DFT (PBEsol) predicts that orthorhombic Be3PbS3Se (Pmm2, No. 25) (remark: without LO-TO splitting) has a highest-frequency Γ mode without LO–TO splitting of 597 cm-1.
DFT-LDA predicts that orthorhombic In5La4Te13 (Pbam, No. 55) has an E_form of -0.9 eV atom⁻¹.
r2SCAN+D3(BJ) gives MgAl2HfO6 (P-3m1) a harmonic mean of the directional hole effective masses of 1.630 m_e and a median energy of optical transitions of 11.15 eV.
HISS predicts that trigonal MnCo2La6 (P-31m, No. 162) has a computed band gap of 0.0 eV.
PBEsol+DMFT predicts that rhombohedral Cu2Co7Y3 (R-3m, No. 166) has a computed band gap of 0.0 eV.
DFT (PBEsol) gives orthorhombic Y4S3O4 (Amm2, No. 38) a harmonic mean of the directional hole effective masses of 0.873 m_e.
r2SCAN meta-GGA predicts that rhombohedral Cd5Mg3S8 (R3m, No. 160) has a conduction-band effective mass of 0.21 m_e.
r2SCAN meta-GGA gives rhombohedral NbY6O12 (R-3, No. 148) a mean atomic volume of 14 A^3/atom.
PET-OMat-S (machine-learned potential) predicts that orthorhombic FePSe (Immm, No. 71) has a mean atomic volume of 15 A^3/atom.
r2SCAN meta-GGA predicts that tetragonal Al2Co4MoTa (P4/mmm, No. 123) (biaxially strained by -0.75% in the (001) plane) has a magnetization M of 0.6 μ_B/atom.
HSE06 hybrid DFT predicts that triclinic ZnHgMg2SeTe3 (P1, No. 1) has a mean atomic volume of 31 A^3/atom.
DFT-LDA predicts that bcc Au has a computed band gap of 0.0 eV. Measurements on Au (Fm-3m) find a band gap of 0 eV (a metal, no gap).
rev-vdW-DF2 predicts that rhombohedral Sb2SeTe2 (R3m, No. 160) has an E_form of -0.2 eV atom⁻¹.
rVV10 gives monoclinic Pt2SnV2Te10 (Cm, No. 8) a mean distance between the tellurium site and the 3 closest atoms of 2.809 Å.
DFT (PBEsol) predicts that tetragonal CrP (I41md, No. 109) (constrained to the VP lattice) has a density of states within about 0.2 eV of the Fermi energy of 0.911 states/eV per atom, a mean magnitude of the group velocity on the Fermi surface of 2.206 10⁵ m/s and a largest single-site spin moment (m_max) of 0.495 μ_B.
r2SCAN meta-GGA predicts that TaNbCo4Mo2 (P-4m2) has a length of lattice vector a of 4.227 Å, a unit-cell parameter c of 5.974 Å, a D_calc of 10.91 g/cm^3, a ⟨d_NN⟩ of 2.580 Å, a smallest first-neighbour distance of tantalum of 2.583 Å and a first-shell Ta bond distance (max.) of 2.598 Å.
r2SCAN meta-GGA predicts that Y2OsNiGe4 (Amm2) has an E_form of -0.6 eV atom⁻¹.
GW (G0W0 from r2SCAN) gives orthorhombic SnMg2Rb4Si (Amm2, No. 38) (constrained to the Cs4Mg2SnSi lattice) a computed smallest direct gap of 0.608 eV.
DFT (PBEsol) gives orthorhombic HoSCl (Pmmn, No. 59) a largest single-site spin moment (m_max) of 3.768 μ_B.
r2SCAN meta-GGA predicts that rhombohedral WHfCSi (R3m, No. 160) has an E_form of -0.3 eV atom⁻¹.
r2SCAN meta-GGA gives InAl4BAs6 (Cm) a conduction-band effective mass of 0.15 m_e.
DFT (PBEsol) predicts that La2CuN3 (Immm) has a mean atomic volume of 15 A^3/atom.
rVV10 gives monoclinic C5H12N2S (P21/c, No. 14) (at a pressure of 1 GPa) a computed band gap of 3.7 eV.
evGW0@r2SCAN gives rhombohedral TiNBr (R-3m, No. 166) (+1.5% biaxial strain parallel to (0001), zero out-of-plane strain) a computed smallest direct gap of 2.673 eV.
MACE-MPA-0 (machine-learned potential) gives trigonal ThNa2P2 (P-3m1, No. 164) (remark: without LO-TO splitting) a highest-frequency Γ mode without LO–TO splitting of 238 cm-1.
DFT (PBEsol) predicts that tetragonal InAlSc4Si4 (P4/m, No. 83) has a mean atomic volume of 18 A^3/atom.
r2SCAN meta-GGA predicts that cubic Li6LuSe8 (Fm-3m, No. 225) (remark: without LO-TO splitting) has a highest-frequency Γ mode without LO–TO splitting of 404 cm-1.
r2SCAN+rVV10 gives trigonal InCuAl2O5 (P3m1, No. 156) a magnetization M of 0.0 μ_B/atom.
DFT (PBEsol) predicts that GaAl2Bi3 (P3m1) (remark: without LO-TO splitting) has a highest-frequency Γ mode without LO–TO splitting of 292 cm-1.
r2SCAN meta-GGA predicts that MgLa2FeO6 (C2/m) (at 2 GPa) has a magnetization M of 0.2 μ_B/atom.
DD-r2SCANH gives monoclinic Be2Si2PAs3 (C2, No. 5) an absorption edge at α = 10 μm⁻¹ of 3.482 eV, a 589 nm reflectivity of 28.19 %, a real refractive index (589 nm) of 3.264, an extinction coefficient at 589 nm of 0.001, a real refractive index (193 nm) of 2.080 and an extinction coefficient at 193 nm of 3.020.
HSE06+D3(BJ) gives monoclinic C4H6 (C2/m, No. 12) (remark: doubtful: it includes the strain energy of another functional's geometry) an E_form of 0.0 eV atom⁻¹.